DFT results

When LiLaVAs$_{2}$ (Pmmm, No. 47) (under biaxial strain of +3.6% in the (100) plane) is calculated with LDA, the cell volume per atom is 19.3 Å^3/atom.

We ran PBE+U on CaNiP2O7 (P-1) and found that its cell volume per atom is 11.8 Å^3/atom. Experiment gives it a volume of 11.32 Å³/atom (diffraction).

We ran MACE-MPA-0 (machine-learned potential) on BC$_{2}$N (P222$_{1}$, No. 17) and found that its cell volume per atom is 6.0 Å^3/atom.

When WNiAl$_{3}$ (I4mm, No. 107) is calculated with PBE, the cell volume per atom is 14.2 Å^3/atom.

We ran PBEsol on HfZr2GeO8 (Pmm2) and found that its cell volume per atom is 10.8 Å^3/atom.

We ran rev-vdW-DF2 on silver indium telluride (AgInTe$_{2}$) (P$\bar{4}$m2, No. 115) and found that its cell volume per atom is 34.9 Å^3/atom. When AgInTe2 (I-42d) is measured, the volume is 33.02 Å³/atom (diffraction).

We ran PBE+D3(BJ) on ReSSe (P-6m2) and found that its cell volume per atom is 17.7 Å^3/atom.

When Pb2FeTaO6 (P4/mmm) is calculated with PBE, the cell volume per atom is 13.1 Å^3/atom.

We ran SevenNet-0 (machine-learned potential) on Sn2SrCaTi4O12 (I4/mmm) and found that its cell volume per atom is 12.2 Å^3/atom.

We ran MACE-MPA-0 (machine-learned potential) on CuZnAlAs$_{2}$ (Pmmm, No. 47) and found that its cell volume per atom is 20.7 Å^3/atom.

We ran RPBE on LaLuSc$_{2}$O$_{6}$ (R3, No. 146) and found that its cell volume per atom is 15.1 Å^3/atom.

We ran MACE-MPA-0 (machine-learned potential) on Hf$_{3}$SiO$_{8}$ (Cmmm, No. 65) and found that its cell volume per atom is 11.4 Å^3/atom.

When Hf$_{4}$Zr$_{2}$SiGeO$_{16}$ (P$\bar{4}$m2, No. 115) is calculated with PBEsol, the cell volume per atom is 12.1 Å^3/atom.

When CsBi (P2$_{1}$/c, No. 14) is calculated with PET-MAD-S 1.6 (machine-learned potential), the cell volume per atom is 49.9 Å^3/atom.

We ran PBE on Hf2ZrNbN4 (P2/m) (+1.2% biaxial strain in the (001) plane) and found that its cell volume per atom is 11.7 Å^3/atom.

When Sb$_{2}$TeSe (P3m1, No. 156) is calculated with PBE+D3(BJ), the cell volume per atom is 28.8 Å^3/atom.

When half-Heusler TiNiSn (F-43m) (+0.75% biaxial strain in the (001) plane) is calculated with SevenNet-0+D3(BJ) (machine-learned potential), the cell volume per atom is 17.0 Å^3/atom. In the lab, unstrained TiNiSn (F-43m) shows a volume of 17.47 Å³/atom (diffraction).

We ran r2SCAN on α-germanium telluride and found that its cell volume per atom is 27.9 Å^3/atom. In the lab, GeTe (Fm-3m) shows a volume of 27.16 Å³/atom (diffraction).

We ran LDA on Li2ClI (R-3m) (-1.2% biaxial strain in the (10-10) plane) and found that its cell volume per atom is 19.7 Å^3/atom.

When KScHf$_{2}$O$_{6}$ (C2/m, No. 12) is calculated with PBE, the cell volume per atom is 16.1 Å^3/atom.

When rock-salt scandium monosulfide (under biaxial strain of +4.5% in the (111) plane) is calculated with PBEsol, the cell volume per atom is 17.8 Å^3/atom. When unstrained ScS (Fm-3m) is measured, the volume is 17.23 Å³/atom (diffraction).

When α-tantalum is calculated with SCAN, the cell volume per atom is 17.6 Å^3/atom. When Ta (Im-3m) is measured, the volume is 18.06 Å³/atom (diffraction).

We ran PET-OMAD-S (machine-learned potential) on BaAg$_{2}$ZrTe$_{4}$ (Cmm2, No. 35) (-0.5% [010] uniaxial strain) and found that its cell volume per atom is 32.8 Å^3/atom.

We ran PBE on ferroelectric LiNbO3 (R3c) and found that its cell volume per atom is 10.9 Å^3/atom. As measured, it has a volume of 10.55 Å³/atom (diffraction).